DFT results

Within GFN1-xTB (tight binding), a sheet of MoS2 (-1.2% biaxial strain in its plane) is found to have a computed band gap of 1.45 eV.
Within PET-OMAD-S (machine-learned potential), Ag3In (No. 187) is found to have a shear modulus (Hill average) of 30.14 GPa, a Young's modulus (Hill average) of 81.26 GPa, an elastic constant C11 of 124.8 GPa, an elastic constant C12 of 71.29 GPa, an elastic constant C13 of 67.21 GPa and an elastic constant C33 of 141.6 GPa. Experiment gives Ag3In (alloy, P63/mmc) a Young's modulus of 82.3 GPa (303 K, nanoindentation).
Within PBE, alpha-Si3N4 (-2% isotropic strain within the (0001) plane) is found to have a mean electron mass of 0.74 electron masses. As measured, Si3N4 (amorphous) has an electron mass of 0.5 m_e (film, approximate value).
TiNbN2 (No. 141) was studied in optB88-vdW, where its volume equals 10.4 Å³ per atom.
Within PBE, Zr2NbGe6 (No. 21) is found to have a density of states within about 0.2 eV of the Fermi level of 0.316 states/eV per atom.
HFeO2 (No. 2) (at p = 6 GPa) was studied in PBEsol, where its largest spin moment on one atom equals 3.529 μB. As measured, HFeO2 (Pnma) has an ordered moment of 3.64 μB (for Fe, at 65 K, by neutron diffraction, on a powder).
Within PET-OMat-S (machine-learned potential), ZrNb4CrN6 (P3m1) is found to have a lowest optical phonon at the zone centre (negative if imaginary) of 72.58 cm⁻¹.
Ti2Si3C5 (No. 160) was studied in PBE, where its elastic Debye temperature equals 729.9 K.
PtPd3Ge2Si2 (No. 6) was studied in r2SCAN, where its shortest distance from Si to its first shell of neighbours equals 2.406 Å and its longest distance from Si to its first shell of neighbours equals 2.909 Å.
2H β-GaSe was studied in SevenNet-l3i5+D3(BJ) (machine-learned potential), where its volume equals 24.6 Å³ per atom. Experiment gives it a volume of 24.13 Å³/atom (diffraction).
Hg2Zn2Se2TeS (No. 156) was studied in PET-MAD-S 1.6 (machine-learned potential), where its lowest optical phonon at the zone centre (negative if imaginary) equals 22.48 cm⁻¹.
In2GeSiO7 (No. 8) was studied in LDA, where its mean electron mass equals 0.29 electron masses.
HfTiO4 (No. 119) was studied in SevenNet-l3i5 (machine-learned potential) (remark: without LO-TO splitting), where its top optical phonon equals 646 cm⁻¹.
Sn2HgSeTe2 (P-3m1) (-1.5% biaxial strain in the (0001) plane) was studied in PET-MAD-S 1.6 (machine-learned potential), where its energy relative to the unstrained cell equals 2.723 meV/atom and its mean in-plane stress, positive in tension equals -1.006 GPa.
Cr3MnSe4 (No. 10) (under uniaxial strain of +3.6% in the [100] direction, other dimensions fixed) was studied in PBEsol, where its density of states within about 0.2 eV of the Fermi level equals 0.748 states/eV per atom, its spin polarisation near the Fermi level equals -17.06 %, its largest spin moment on one atom equals 3.587 μB, its energy relative to the unstrained cell equals 8.314 meV/atom and its uniaxial stress, positive in tension equals 4.758 GPa.
Within r2SCAN, PbGe (No. 216) is found to have a volume of 31.9 Å³ per atom.
Within MACE-MPA-0 (machine-learned potential), ScAlO3 perovskite (Pnma) (-1.5% uniaxial strain along [001]) is found to have a volume of 9.5 Å³ per atom. In experiments on unstrained ScAlO3 (Pnma), the volume is 9.30 Å³/atom (283 K, diffraction).
Sn2GePb (No. 156) was studied in PET-OMAD-S (machine-learned potential), where its volume equals 33.1 Å³ per atom.
PbPS3 (No. 14) was studied in mBJ, where its computed band gap equals 2.95 eV. As measured, it has a band gap of 2.57 eV.
PdNi3Si2 (No. 164) was studied in PET-OMat-S (machine-learned potential), where its volume equals 11.9 Å³ per atom.
Within PBEsol, PdCoSi4 (No. 123) (+2.25% biaxial (001) strain at constant perpendicular cell length) is found to have a density of states within about 0.2 eV of the Fermi level of 0.233 states/eV per atom, an energy relative to the unstrained cell of 14.15 meV/atom and a mean in-plane stress, positive in tension of 6.750 GPa.
HfZr2TiO8 (No. 121) (+1.5% uniaxial deformation along [110]) was studied in PET-MAD-S 1.6 (machine-learned potential), where its volume equals 11.0 Å³ per atom.
Within PBE, RuCoSi4 (No. 166) is found to have an energy of formation of -0.31 eV per atom.
Within MACE-MPA-0 (machine-learned potential), RuPdNiSi6 (No. 156) is found to have a volume of 15.0 Å³ per atom.
CdMg4O5 (No. 119) was studied in LDA, where its computed smallest direct gap equals 1.836 eV.
Within PBEsol, Pb2Sn2O5Te (I422) (at 2 GPa) is found to have a volume of 16.1 Å³ per atom.
SrPb2Si2 (No. 164) was studied in PBEsol (remark: doubtful), where its Drude plasma energy (along c) equals 1.731 eV and its resistivity times mean free path, ρλ (along c) equals 83.16 10⁻¹⁶ Ω m².
Within r2SCAN, TaTiSi2 (No. 65) is found to have a computed band gap of 0.00 eV.
Within MACE-MPA-0 (machine-learned potential), InLuO3 (P3m1) is found to have a shear modulus (Hill average) of 29.23 GPa, a Young's modulus (Hill average) of 82.52 GPa, an elastic constant C11 of 256.1 GPa, an elastic constant C12 of 159.7 GPa, an elastic constant C13 of 113.8 GPa and an elastic constant C33 of 170.8 GPa.
Hf2GeSiO8 (No. 44) was studied in r2SCAN, where its density equals 7.710 g/cm³, its mean distance to the nearest neighbour equals 1.857 Å, its lattice constant a equals 6.426 Å, its lattice constant b equals 6.498 Å, its lattice constant c equals 6.041 Å and its mean distance from the Hf site to its 6 nearest neighbours equals 2.056 Å.
BiSbSe3 (No. 160) was studied in SevenNet-l3i5+D3(BJ) (machine-learned potential), where its shear modulus (Hill average) equals 17.72 GPa, its Young's modulus (Hill average) equals 46.13 GPa, its elastic constant C11 equals 73.66 GPa, its elastic constant C12 equals 30.27 GPa, its elastic constant C13 equals 28.51 GPa and its elastic constant C33 equals 41.77 GPa.
K3Re2OBr10 (No. 139) (-1% uniaxial deformation along [001]) was studied in PBE (remark: doubtful: the average over energy may be far from the value at the Fermi level itself, and can even change the other way), where its density of states within about 0.4 eV of the Fermi level equals 0.334 states/eV per atom and its spin polarisation near the Fermi level equals -38.19 %.